| formula | symmetry | case | functional | remark | result | expt. |
|---|---|---|---|---|---|---|
| SnSSe | Cm | -1% uniaxial strain along [010] | PBE+D3(BJ) | - | a-axis length 24.62 Å; cell parameter along the b axis 3.716 Å; c-axis length 6.512 Å; volumetric mass density 5.308 g/cc; average nearest-neighbour interatomic distance 2.632 Å; smallest first-neighbour distance of tin 2.595 Å | - |
| Sc2InAlN4 | No. 160 | - | GGA-PBEsol | - | a-axis length 3.133 Å; c-axis length 30.58 Å; volumetric mass density 5.515 g/cc; average nearest-neighbour interatomic distance 2.186 Å; smallest first-neighbour distance of scandium 2.206 Å; distance from Sc to its farthest first-shell neighbor 2.232 Å | - |
| Ti2VPtGe4 | No. 6 | at 4 GPa | GGA-PBEsol | - | a-axis length 4.770 Å; cell parameter along the b axis 3.698 Å; c-axis length 6.903 Å; volumetric mass density 8.729 g/cc; average nearest-neighbour interatomic distance 2.508 Å; average first-shell bond length around the Ge site 2.622 Å | - |
| CoPt2Ni | No. 47 | (001) biaxial strain, ε = -3% | GGA-PBEsol | - | a-axis length 2.587 Å; cell parameter along the b axis 3.508 Å; c-axis length 5.481 Å; volumetric mass density 16.95 g/cc; average nearest-neighbour interatomic distance 2.573 Å; smallest first-neighbour distance of nickel 2.577 Å | - |
| ordered Zr0.5Hf0.5O2 | No. 115 | - | GGA-PBEsol | - | a-axis length 3.569 Å; c-axis length 5.154 Å; volumetric mass density 8.440 g/cc; average nearest-neighbour interatomic distance 2.067 Å; smallest first-neighbour distance of oxygen 2.062 Å; distance from O to its farthest first-shell neighbor 2.073 Å | - |
| CdZn2S3 | No. 119 | (001) biaxial strain, ε = +2% | GGA-PBE | - | a-axis length 4.028 Å; c-axis length 16.55 Å; volumetric mass density 4.199 g/cc; average nearest-neighbour interatomic distance 2.415 Å; smallest first-neighbour distance of zinc 2.387 Å; distance from Zn to its farthest first-shell neighbor 2.391 Å | - |
| phenacite-type Ge3N4 | - | - | GGA-PBEsol | - | a-axis length 8.057 Å; c-axis length 3.084 Å; volumetric mass density 5.247 g/cc; average nearest-neighbour interatomic distance 1.837 Å; smallest first-neighbour distance of germanium 1.835 Å; distance from Ge to its farthest first-shell neighbor 1.850 Å | a = 8.038, c = 3.074 Å (powder); Ge3N4 (phase not stated): density 5.2 g/cm³ |
| GaAlInB5N8 | No. 6 | - | GGA-PBEsol | - | a-axis length 4.767 Å; cell parameter along the b axis 2.783 Å; c-axis length 9.902 Å; volumetric mass density 4.774 g/cc; average nearest-neighbour interatomic distance 1.626 Å; ∠(a, c) of the conventional cell 90.01 deg | - |
| ScIn2GaO6 | No. 146 | - | GGA-PBEsol | - | a-axis length 5.341 Å; c-axis length 14.15 Å; volumetric mass density 6.274 g/cc; average nearest-neighbour interatomic distance 2.041 Å | - |
| CdGe2I6 | No. 164 | (0001) biaxial strain, ε = +2% | rev-vdW-DF2 | - | a-axis length 4.329 Å; c-axis length 20.41 Å; volumetric mass density 5.108 g/cc; average nearest-neighbour interatomic distance 3.034 Å; smallest first-neighbour distance of germanium 3.037 Å; distance from Ge to its farthest first-shell neighbor 3.039 Å | - |
| ZnSbBiO | P4/nmm | at 3 GPa | r²SCAN | - | a-axis length 3.959 Å; c-axis length 9.969 Å; volumetric mass density 8.757 g/cc; average nearest-neighbour interatomic distance 2.533 Å | - |
| BaSrHfZrO6 | No. 47 | +0.5% strain applied along the [001] axis | GGA-PBEsol | - | a-axis length 4.139 Å; cell parameter along the b axis 5.848 Å; c-axis length 5.891 Å; volumetric mass density 6.878 g/cc; average nearest-neighbour interatomic distance 2.239 Å; smallest first-neighbour distance of oxygen 2.069 Å | - |
| GdMn2Sb2 | P-3m1 | - | GGA-PBE | - | a-axis length 4.442 Å; c-axis length 7.300 Å; volumetric mass density 6.798 g/cc; average nearest-neighbour interatomic distance 2.806 Å; smallest first-neighbour distance of manganese 2.721 Å; distance from Mn to its farthest first-shell neighbor 2.744 Å | - |
| Pb4SnSe5 | No. 139 | (001) biaxial strain, ε = -1.5% | GGA-PBEsol | - | a-axis length 4.228 Å; c-axis length 30.44 Å; volumetric mass density 8.192 g/cc; average nearest-neighbour interatomic distance 2.985 Å; smallest first-neighbour distance of lead 2.990 Å; distance from Pb to its farthest first-shell neighbor 3.092 Å | - |
| In2Ga2AsSb3 | No. 8 | - | GGA-PBEsol | - | a-axis length 14.55 Å; cell parameter along the b axis 4.386 Å; c-axis length 7.604 Å; volumetric mass density 5.620 g/cc; average nearest-neighbour interatomic distance 2.598 Å; ∠(a, c) of the conventional cell 99.86 deg | - |
| MgGeO3 | No. 99 | at 1.5 GPa | PBE+D3(BJ) | - | a-axis length 3.482 Å; c-axis length 4.638 Å; volumetric mass density 4.281 g/cc; average nearest-neighbour interatomic distance 1.862 Å; smallest first-neighbour distance of magnesium 2.081 Å; distance from Mg to its farthest first-shell neighbor 2.081 Å | MgGeO3 (ilmenite, R-3) at ambient pressure: density 4.97 g/cm³ |
| Sc2Ni2Al | No. 127 | - | GGA-PBE | - | a-axis length 6.944 Å; c-axis length 3.353 Å | - |
| AuAg | No. 166 | - | GGA-PBE | - | a-axis length 2.943 Å; c-axis length 14.27 Å; volumetric mass density 14.18 g/cc; average nearest-neighbour interatomic distance 2.923 Å; shortest Au–X distance (X any atom) 2.923 Å | - |
| ZnAs | No. 61 | +1.2% strain applied along the [010] axis | GGA-PBE | - | a-axis length 5.713 Å; cell parameter along the b axis 7.412 Å; c-axis length 7.621 Å; volumetric mass density 5.775 g/cc; average nearest-neighbour interatomic distance 2.486 Å; smallest first-neighbour distance of arsenic 2.464 Å | ZnAs (Pbca): a = 5.673, b = 7.275, c = 7.557 Å (300 K, diffraction, on the paper's own axes) |
| Fe | No. 229 | NSP calculation | DFT-LDA | - | a-axis length 2.699 Å; volumetric mass density 9.429 g/cc; average nearest-neighbour interatomic distance 2.338 Å | Fe (Im-3m): density 7.86 g/cm³ (pure); Fe (α, bcc, Im-3m): a = 2.867 Å |
| Ca2ScCoO5 | No. 46 | - | PBE+U | - | a-axis length 14.72 Å; cell parameter along the b axis 5.759 Å; c-axis length 5.654 Å | - |
| Cs3Sb | No. 194 | - | r²SCAN | doubtful | a-axis length 8.703 Å | - |
| VMoO5 | No. 107 | at 5 GPa | GGA-PBEsol | - | a-axis length 5.038 Å; c-axis length 8.649 Å; volumetric mass density 3.432 g/cc; average nearest-neighbour interatomic distance 1.783 Å; avg. NN distance at the V site (5 neighbors) 1.789 Å | - |
| CeIr5 | P6/mmm | - | r²SCAN | - | a-axis length 5.261 Å; c-axis length 4.337 Å; volumetric mass density 17.59 g/cc; average nearest-neighbour interatomic distance 2.704 Å; smallest first-neighbour distance of iridium 2.630 Å; distance from Ir to its farthest first-shell neighbor 2.648 Å | a = 5.282, c = 4.328 Å (diffraction) |
| NaCoZr2F11 | No. 12 | -2% strain applied along the [010] axis | GGA-PBEsol | - | a-axis length 9.105 Å; cell parameter along the b axis 6.579 Å; c-axis length 7.793 Å; volumetric mass density 3.754 g/cc; average nearest-neighbour interatomic distance 2.028 Å; smallest first-neighbour distance of fluorine 1.944 Å | NaCoZr2F11 (C2/m): a = 9.037, b = 6.7, c = 7.725 Å (diffraction, on the paper's own axes) |
| ZrW2TiSi4 | Pmm2 | +0.5% biaxial strain in the (100) plane | DFT-LDA | - | a-axis length 2.961 Å; cell parameter along the b axis 7.996 Å; c-axis length 5.153 Å; volumetric mass density 8.426 g/cc; average nearest-neighbour interatomic distance 2.579 Å; smallest first-neighbour distance of zirconium 2.728 Å | - |
| TlMnVF7 | No. 63 | - | PBE+U | - | a-axis length 6.567 Å; cell parameter along the b axis 10.85 Å; c-axis length 8.146 Å | - |
| BaPtSi3 | No. 107 | - | GGA-PBEsol | - | a-axis length 4.383 Å; c-axis length 9.977 Å; volumetric mass density 7.218 g/cc; average nearest-neighbour interatomic distance 2.623 Å; smallest first-neighbour distance of silicon 2.445 Å; distance from Si to its farthest first-shell neighbor 2.597 Å | a = 4.408, c = 10.017 Å (single crystal, single-crystal X-ray diffraction) |
| Co2NiAgAl4 | Pmmm | - | GGA-PBEsol | - | a-axis length 2.877 Å; cell parameter along the b axis 5.784 Å; c-axis length 6.021 Å; volumetric mass density 6.503 g/cc; average nearest-neighbour interatomic distance 2.479 Å; smallest first-neighbour distance of aluminum 2.420 Å | - |
| GeSi3 | Pm | -1.5% biaxial strain in the (001) plane | GGA-PBE | - | a-axis length 6.679 Å; cell parameter along the b axis 3.865 Å; c-axis length 9.655 Å; volumetric mass density 3.136 g/cc; average nearest-neighbour interatomic distance 2.362 Å; smallest first-neighbour distance of germanium 2.388 Å | - |
| LaYAl2O6 | Imm2 | -1.5% uniaxial strain along [001] | GGA-PBEsol | - | a-axis length 5.295 Å; cell parameter along the b axis 7.509 Å; c-axis length 5.231 Å; volumetric mass density 6.032 g/cc; average nearest-neighbour interatomic distance 1.971 Å; smallest first-neighbour distance of aluminum 1.882 Å | - |
| TaVWN3 | No. 38 | at 1.5 GPa | r²SCAN | - | a-axis length 2.805 Å; cell parameter along the b axis 2.858 Å; c-axis length 14.78 Å; volumetric mass density 12.83 g/cc; average nearest-neighbour interatomic distance 2.148 Å; smallest first-neighbour distance of tantalum 2.155 Å | - |